Simulation summary

cubic rubidium fluoride (space group F-43m, no. 216) | HSE06@PBE | calculated minimum direct band gap: 7.002 eV; vs observed: RbF (Fm-3m): band gap = 10.3 eV
AgTlI2 (space group I4/mcm), +0.5% biaxial strain in the (001) plane | PBEsol | strain energy: 0.163 meV per atom | ⟨σ_∥⟩ (tension positive): 0.169 GPa
MoSeTe, 2D slab, +2% biaxial strain in its plane | PBE (remark: doubtful) | ionization energy: 5.52 eV
PbSnNF, 2D slab, +2.4% biaxial strain in its plane | WC (remark: doubtful: it relaxed to a cell whose proportions differ from the given one's by over 8%) | density of states within about 0.2 eV of the Fermi energy: 0.488 states/eV per atom | strain energy: 6.138 meV per atom | average in-plane stress (tensile positive): 1.047 N/m